Calculated properties

Calculations on orthorhombic AgBI$_{4}$ (space group Aea2) with r²SCAN+rVV10 yield a theoretical density of 4.87 g cm⁻³ and an E$_{coh}$ of 2.64 eV/atom.

With r²SCAN+U, we obtain for tetragonal Ba$_{11}$VO$_{13}$ (space group P4/mmm) a cell volume per atom of 19.6 Å^3/atom.

With r²SCAN, we obtain for triclinic Fe$_{2}$OCl$_{4}$ (space group P$\bar{1}$) a ΔH$_{f}$ of -1.20 eV/atom.

With r²SCAN+rVV10, we obtain for VS (space group P63/mmc) a cell volume per atom of 15.5 Å^3/atom. In the lab, it shows a volume of 14.21 Å³/atom (diffraction).

Calculations on tetragonal Mn$_{2}$OSe (space group P$\bar{4}$m2) with r²SCAN yield an energy relative to competing phases of 43 meV/atom.

Calculations on hexagonal EuPb$_{2}$P$_{2}$ (space group P6$_{3}$/mmc) with r²SCAN+rVV10 yield a total magnetic moment per atom of 0.00 μB per atom.

With r²SCAN, we obtain for cubic ScFeH$_{3}$ (space group Pm$\bar{3}$m) a theoretical density of 4.52 g cm⁻³, an energy relative to competing phases of 87 meV/atom, an E$_{coh}$ of 3.53 eV/atom and a density of states at the Fermi energy of 0.03 per eV per atom.

Calculations on tetragonal FeIr$_{4}$Al$_{3}$ (space group I4$_{1}$/amd) with r²SCAN yield a ΔH$_{f}$ of -0.82 eV/atom.

Calculations on Ta2SeI6 (space group P-1) (gap: HSE06, wavelength: 589, thickness: 500) with r²SCAN+rVV10 yield a computed Kane energy E$_{P}$ of the lowest direct interband transition of 0.07 eV.

With r²SCAN+U, we obtain for AgMnF6 (space group P-1) a computed minimum direct band gap of 0.66 eV.

Calculations on mixed-valence perovskite CsAuI$_{3}$ with HSE yield a computed minimum direct band gap of 1.42 eV, a theoretical density of 5.29 g cm⁻³ and an energy relative to competing phases of -28 meV/atom. In experiments on CsAuI3 (I4/mmm), the band gap is 1.06 eV (powder, optical absorption edge).

Calculations on tetragonal spinel MnV$_{2}$O$_{4}$ (space group I4$_{1}$/a) (gap: own, wavelength: 589, thickness: 500) with r²SCAN+U with independent particles and r²SCAN+U's gap yield a spread in the absorption edge across light polarizations of 0.04 eV, an abs. coeff. (589 nm) of 15.85 per μm, a theoretical maximum solar cell efficiency for a film 500 nm thick of 30.5 % and a high-frequency dielectric constant ε$_{∞}$ in the independent-particle approximation of 5.56.

With r²SCAN+rVV10, we obtain for hexagonal LiNp$_{3}$Sb$_{5}$ (space group P6$_{3}$/mcm) a theoretical density of 9.68 g cm⁻³, an energy relative to competing phases of 73 meV/atom, an E$_{coh}$ of 4.07 eV/atom and a density of states at the Fermi energy of 0.74 per eV per atom.

Calculations on cubic FeCo$_{7}$H (space group F$\bar{4}$3m) with r²SCAN yield a cell volume per atom of 10.0 Å^3/atom.

With r²SCAN, we obtain for cubic GdSi$_{3}$ (space group Pm$\bar{3}$m) a K$_{0}$ of 82 GPa.

With r²SCAN+rVV10, we obtain for rhombohedral KNa$_{5}$O$_{3}$ (space group R$\bar{3}$m) a theoretical density of 2.42 g cm⁻³, an energy relative to competing phases of 25 meV/atom and an E$_{coh}$ of 3.01 eV/atom.

With r²SCAN+U, we obtain for orthorhombic Mn$_{2}$OF$_{2}$ (space group Pna2$_{1}$) a ΔH$_{f}$ of -2.51 eV/atom.

With r²SCAN, we obtain for orthorhombic LiMgAu (space group Pnma) a cell volume per atom of 17.1 Å^3/atom.

With r²SCAN+rVV10, we obtain for PaTaO5 (space group C2/c, no. 15) (metal: Li) a reduction potential vs. Li of 2.14 V and a Li capacity of the first reduction step of 19 mAh/g.

With r²SCAN, we obtain for orthorhombic Pr$_{2}$ZnO$_{4}$ (space group Cmce) (remark: 4f moments left out) a total magnetic moment per atom of 0.00 μB per atom.

Calculations on cubic MnRhBe$_{2}$ (space group Fm$\bar{3}$m) with GGA-PBE yield a maximum local magnetic moment of 2.88 μB, a magnetisation μ$_{0M}$ of 0.86 T, an absolute spin polarisation at the Fermi level of 24 % and an energy of the lowest non-ferromagnetic order relative to the ferromagnetic state of 77 meV per magnetic atom.

With GGA-PBE, we obtain for Ta2Os (space group P-3m1) a ΔH$_{f}$ of -0.30 eV/atom.

With HSE, we obtain for Cs2LaBiS4 (space group R-3m) a computed E$_{g}$ of 1.87 eV.

With r²SCAN+U, we obtain for BaSrVO4 (space group Cmcm) a maximum local magnetic moment of 0.77 μB, a magnetisation μ$_{0M}$ of 0.00 T and an energy of the lowest non-ferromagnetic order relative to the ferromagnetic state of -57 meV per magnetic atom.

Calculations on AlO(OH) (space group R3m) with r²SCAN+rVV10 yield a total magnetic moment per atom of 0.00 μB per atom.

With r²SCAN, we obtain for triclinic AlPO$_{4}$·H$_{2}$O (space group P1) a ΔH$_{f}$ of -2.23 eV/atom.

With HSE, we obtain for monoclinic K$_{2}$Cu$_{2}$GeS$_{4}$ (space group P2/c) a cell volume per atom of 22.1 Å^3/atom.

With r²SCAN, we obtain for orthorhombic U$_{2}$ReOs$_{2}$ (space group Cmcm) (spin-restricted) a cell volume per atom of 17.2 Å^3/atom.

With r²SCAN, we obtain for tetragonal KPt$_{4}$BeAs$_{2}$ (space group P4/mmm) a theoretical density of 10.81 g cm⁻³, an E$_{coh}$ of 4.69 eV/atom and a density of states at the Fermi energy of 0.39 per eV per atom.

With r²SCAN, we obtain for monoclinic U$_{3}$P$_{3}$S (space group C2) a cell volume per atom of 20.8 Å^3/atom.

With r²SCAN, we obtain for HgCd2F6 (space group I4/mmm) a ΔH$_{f}$ of -2.20 eV/atom.

Calculations on tetragonal LiCuS (space group P4/nmm) with GGA-PBEsol yield a fraction of the positive thermal expansion canceled by negative-Grüneisen modes at 300 K (PBEsol) of 0.0 %.